crystal & symmetry & method & remark & formation enthalpy [eV atom⁻¹] & measured \\
\hline
GaAlAs2 & R-3m & DFT (PBEsol) & - & -0.13 & - \\
Cd$_{2}$Li$_{5}$ & R$\bar{3}$m & PET-OMat-S (machine-learned potential) & - & -0.20 & - \\
Al$_{2}$RhTi & P4/mmm & MACE-MPA-0 (machine-learned potential) & - & -0.65 & - \\
WGeC2 & P-4m2 & r2SCAN meta-GGA & - & 0.68 & - \\
hexagonal La2O2S & P-3m1 & SevenNet-l3i5 (machine-learned potential) & - & -3.20 & formation enthalpy = -1724 kJ/mol (powder, average of compiled experimental values) \\
B$_{2}$CLi$_{2}$Y & I4/mmm & DFT (PBE) & doubtful: it includes the strain energy of another functional's geometry & -0.20 & - \\
TiVC2 & P4/mmm & MS2 & doubtful: it includes the strain energy of another functional's geometry & -0.64 & - \\
Mo$_{3}$Ti & P2/m & SevenNet-l3i5 (machine-learned potential) & - & -0.14 & - \\
Al$_{5}$PtTa$_{2}$ & P4/mmm & PET-OMAD-S (machine-learned potential) & - & -0.31 & - \\
vacancy-ordered double perovskite cesium tellurium chloride & - & LAK & doubtful: it includes the strain energy of another functional's geometry & -1.59 & - \\
zinc-blende CdS & F-43m & PET-OMat-S (machine-learned potential) & - & -0.65 & formation enthalpy = -147.6 kJ/mol (powder, 298 K, oxide melt drop solution calorimetry) \\
GeO$_{4}$Sn & Cmmm & DFT (PBEsol) & - & -1.71 & - \\
MoZr2C2N & P3m1 & DFT-LDA & - & -0.93 & - \\
AgCu$_{2}$Rh & P3m1 & r2SCAN meta-GGA & - & 0.14 & - \\
Cu$_{2}$HfTa & P$\bar{6}$m2 & r2SCAN meta-GGA & - & 0.31 & - \\
MoN$_{2}$Ti & R3m & PET-MAD-S 1.6 (machine-learned potential) & - & -0.94 & - \\
IrSe$_{2}$ (iridium diselenide) & P4$_{2}$/mnm & MS2 & doubtful: it includes the strain energy of another functional's geometry & 0.01 & - \\
Ta2TiC3 & Immm & DFT (PBEsol) & - & -0.81 & - \\
GePdSi & I$\bar{4}$m2 & DFT (PBE) & - & 0.06 & - \\
SiC & Cmmm & PBE+D3 & doubtful: it includes the strain energy of another functional's geometry & 0.28 & SiC (phase not stated): formation enthalpy = -62.76 kJ/mol (298 K) \\
I$_{4}$KNa$_{3}$ & Pm$\bar{3}$m & r2SCAN meta-GGA & doubtful: it includes the strain energy of another functional's geometry & -1.63 & - \\
Mo$_{5}$Pt$_{2}$Ti & P$\bar{4}$m2 & DFT (PBEsol) & - & -0.25 & - \\
AlN$_{2}$Sc & P4/nmm & r2SCAN meta-GGA & - & -1.75 & - \\
CdMgSSe & R3m & PW91 & - & -1.00 & - \\
TiAg2In & Fm-3m & DFT (PBEsol) & - & -0.05 & - \\
CuIr & P$\bar{6}$m2 & r2SCAN meta-GGA & - & 0.13 & - \\
zinc-blende ZnS & F$\bar{4}$3m & PBE+D3(BJ) & - & -0.87 & formation enthalpy = -206 kJ/mol (zincblende, 298.15 K) \\
As$_{2}$BGa$_{2}$Sb & I$\bar{4}$m2 & PET-OMAD-S (machine-learned potential) & - & 0.06 & - \\
GeMo & P$\bar{6}$m2 & DFT (PBEsol) & - & -0.11 & - \\
TaW7 & Im-3m & rVV10 & - & -0.05 & - \\
CaSi$_{2}$ (calcium disilicide) & Fm$\bar{3}$m & WC & doubtful: it includes the strain energy of another functional's geometry & 0.43 & CaSi2 (6-layer polytype, R-3m): formation enthalpy = -113.4 kJ/mol (powder, 298 K, Knudsen effusion mass spectrometry and microbalance) \\
As$_{4}$BaPd$_{4}$Sr & Cmmm & DFT (PBE) & doubtful: it includes the strain energy of another functional's geometry & -0.72 & - \\